{"compound": "Ba2NiWO6", "space_group": "Fm-3m", "method": "r2SCAN+D4", "a [Å]": 8.052, "experimental value": "a = 8.075 Å (polycrystal, powder X-ray diffraction)"}
{"compound": "YbVO4", "space_group": "I41/amd", "method": "PBE+D3", "formation energy from the elements [eV/atom]": -2.74}
{"compound": "orthorhombic CaSiN₂", "method": "vdW-DF3-opt2", "formation energy from the elements [eV/atom]": -1.41}
{"compound": "La3CuO2S3", "space_group": "Pnma", "method": "vdW-DF2", "formation energy from the elements [eV/atom]": -2.64}
{"compound": "cubic spinel ZnGa₂O₄", "method": "r2SCAN+D3", "clamped-ion dielectric permittivity ε(∞)": 3.83, "experimental value": "electronic permittivity 3.78 (single crystal, infrared ellipsometry)"}
{"compound": "MoPt2-type VPt2", "space_group": "Immm", "method": "r2SCAN+D3", "remark": "in its own antiferromagnetic order", "magnetic moment per atom [μB/atom]": 0.00}
{"compound": "rock-salt RbI", "method": "RPBE", "vL [km s⁻¹]": 2.04, "shear wave velocity [km s⁻¹]": 1.16, "TD [K]": 98.2, "experimental value": "longitudinal speed of sound 2.245 km/s (298 K), transverse speed of sound 1.179 km/s (NaCl structure, polycrystal, derived from elastic constants and density, VRH average), Debye temperature 107.8 K (NaCl structure, from elastic constants, near 0 K)"}
{"compound": "tetragonal KBH₄", "space_group": "P4₂/nmc, no. 137", "method": "r2SCAN0", "a [Å]": 4.671, "lattice parameter c [Å]": 6.549, "experimental value": "a = 4.684, c = 6.571 Å (diffraction)"}